Q: What does DFT (LDA) give for the point defect Sb_S in bulk Janus 2H-MoSSe (1-in-8 replacement)?
A: The calculated widest gap near the Fermi level is 0.574 eV and the calculated gap between filled and empty levels is 0.000 eV.
In the lab, MoSSe (P3m1) shows a band gap of 1.96 eV (film, 1 layer, 13 K, scanning tunnelling spectroscopy).

Q: What does DFT (PBE) give for orthorhombic lanthanum scandium oxide?
A: The calculated widest gap near the Fermi level is 3.975 eV and the calculated gap between filled and empty levels is 3.975 eV.
Experiment gives it a band gap of 6.0 eV (onset of optical conductivity).

Q: What does AM05 give for the point defect Sn_Ga in a sheet of GaAlO3 (1-in-7 replacement) (remark: doubtful: the moment doesn't fit the electron count, so bands are partly filled on this k-mesh)?
A: The calculated widest gap near the Fermi level is 1.017 eV and the calculated gap between filled and empty levels is 0.000 eV.

Q: What does HSE06@PBE give for TaSbO5 (space group Amm2)?
A: The calculated widest gap near the Fermi level is 3.014 eV and the calculated gap between filled and empty levels is 3.014 eV.